Benchmark for K2Co(SO4)2·6H2O (P21/c)

Volume: calculated: r²SCAN+U 10.49 Å³/atom | expt.: 10.63 Å³/atom (diffraction); 10.61 Å³/atom (diffraction)
Density: calculated: r²SCAN+U 2.23 g/cm³ | expt.: 2.22 g/cm³ (monoclinic, 298 K); 2.218 g/cm³